[GGA-PBEsol] V2MoAl [Ama2, No. 40] (remark: doubtful): total EPC strength λ = 1.286, electron MFP at 300 K = 0.886 nm
[N12] ordered In1.5Ga0.5NAs [Cmm2, No. 35]: mean atomic volume = 20 Å3/atom
[PET-MAD-S 1.6 (machine-learned potential)] AgY2AsTe2 [I-4m2, No. 119]: softest optical mode frequency at q = 0 (negative if unstable) = 23.35 cm-1
[r²SCAN] CsNaTeBr4Cl2 [C2] (remark: without LO-TO splitting): top zone-centre optical mode = 250 cm-1
[r²SCAN] YPd5Te [P4/mmm, No. 123]: room-temperature resistivity = 36 uOhm cm
[GGA-PBEsol] Ta4Ni7Ir [C2/m, No. 12]: compression modulus = 242 GPa
[HSE06] ZrPdSn [P63/mmc]: N(E) within ~0.2 eV of EF = 0.471 states/eV per atom
[HSE06] CdI2-type SiS2 [P-3m1, No. 164], +3.6% shear strain between [11-20] and [0001]: calculated bandgap = 2.2 eV
[r2SCANh] Mg6SSe5 [C2/m]: calculated bandgap = 3.1 eV
[HSE06] ordered Cd0.75Zn0.25Se0.75Te0.25 [Pm, No. 6]: calculated min. direct gap = 1.558 eV
[GGA-PBEsol] A15 V3Rh: mean atomic volume = 13 Å3/atom; vs experiment: volume = 13.54 Å³/atom (diffraction)
[SOGGA] gamma′-TiCo3, +1.5% biaxial strain in the (001) plane, other dimensions held (remark: without LO-TO splitting): top zone-centre optical mode = 290 cm-1
[GGA-PBEsol] ordered Hg0.25Zn0.75Te [R3m, No. 160]: softest optical mode frequency at q = 0 (negative if unstable) = 22.33 cm-1, average κL at 300 K = 2.721 W/m-K, lattice contribution to the thermal conductivity normal to the c axis at 300 K = 3.320 W/m-K, orientation-averaged phonon thermal conductivity at 300 K for isotopically pure material = 2.773 W/m-K
[SevenNet-0 (machine-learned potential)] RhIn2 [P4/mmm, No. 123]: mean atomic volume = 22 Å3/atom
[r²SCAN] Na2AcYS4 [P2/m, No. 10]: average distance from S to its 6 nearest neighbors = 2.932 angstrom
[r²SCAN] Cu3In [Pm-3m, No. 221]: mass per unit volume = 9.175 g/cc, ⟨dNN⟩ = 2.694 angstrom, lattice parameter along the a axis = 3.809 angstrom, average nearest-neighbor distance at the 12-coordinate Cu site = 2.694 angstrom
[HSE06] BaTiMnAs2O [Pmmm, No. 47] (remark: doubtful): mean atomic volume = 20 Å3/atom
[r²SCAN] ordered Na0.75Li0.25HS [P1, No. 1]: formation energy per atom = -0.8 eV per atom
[mBEEF] AgPtSb [F-43m, No. 216]: N(E) within ~0.2 eV of EF = 0.457 states/eV per atom, mean Fermi velocity ⟨vF⟩ = 8.839 10⁵ m/s
[M06-HF] In2AlN3 [P3m1, No. 156], -2% biaxial strain in the (0001) plane: calculated min. direct gap = 7.564 eV
[GGA-PBEsol] ZrRuNiGa [F-43m, No. 216]: softest optical mode frequency at q = 0 (negative if unstable) = 163.8 cm-1
[optB86b-vdW] ScZrAuZn [P4mm, No. 99] (remark: doubtful: it includes the strain energy of another functional's geometry): formation energy per atom = -0.5 eV per atom
[SevenNet-l3i5 (machine-learned potential)] ordered Hg0.5Cd0.5Se0.75Te0.25 [Pm, No. 6] (remark: without LO-TO splitting): top zone-centre optical mode = 172 cm-1
[r²SCAN] Ta2WB2 [P4/mbm]: lattice parameter along the a axis = 6.094 angstrom, lattice parameter c = 3.275 angstrom, mass per unit volume = 15.49 g/cc, ⟨dNN⟩ = 2.231 angstrom
[r2SCAN+SOC] WAlO4 [C2/m, No. 12], +1% biaxial strain in the (001) plane: calculated min. direct gap = 1.421 eV
[GGA-PBEsol] ordered Ge0.25Si0.75 [P-4m2, No. 115], at 1 GPa: mean atomic volume = 20 Å3/atom
[HSE03] Ti5HfCN5 [P3m1, No. 156]: N(E) within ~0.4 eV of EF = 0.306 states/eV per atom
[HSE06+BSE] MgY2F8 [C2/m, No. 12], +3% uniaxial strain along [010]: exciton binding energy (lowest direct state) = 2.293 eV, lowest dipole-allowed exciton energy = 7.533 eV, 589 nm refractive index with excitonic contributions included = 1.583
[PET-MAD-S 1.6 (machine-learned potential)] CaMg2P2 [P-3m1, No. 164]: single-crystal elastic constant C44 = 48.54 GPa, highest Gamma-point phonon wavenumber of the calculated cell = 330.9 cm-1, Poisson's ratio (Hill) = 0.180, longitudinal wave velocity of the polycrystalline aggregate = 7.107 km s⁻¹, transverse wave speed cT in a polycrystalline solid = 4.441 km s⁻¹, θD from the mean sound velocity = 523.6 K
[GGA-PBEsol] ordered Ga0.25Al0.75As [P-43m, No. 215], -3% biaxial strain in the (001) plane: mean atomic volume = 22 Å3/atom
[PET-OMat-S+D3(BJ) (machine-learned potential)] ordered Cd0.25Zn0.75S0.75Se0.25 [R3m, No. 160]: mean atomic volume = 22 Å3/atom
[BLYP+SOC] LaPt2Al [R-3m, No. 166]: N(E) within ~0.2 eV of EF = 0.530 states/eV per atom, mean Fermi velocity ⟨vF⟩ = 4.838 10⁵ m/s